DFT results

SbS2 (C2/m), (001)-plane biaxial strain: +1%, cell clamped out of plane | HSE06+D3(BJ) | calculated electronic band gap: 1.16 eV
Cd6Se5S (P31m) | r²SCAN | calculated electronic band gap: 1.17 eV
V3S2 (I4/mmm), on the lattice of Ta3S2 | rev-vdW-DF2 | calculated electronic band gap: 0.00 eV
SnS (I41md) | GGA-PBEsol | calculated electronic band gap: 0.00 eV; vs observed: SnS (alpha-SnS, orthorhombic Pnma): band gap = 1.05 eV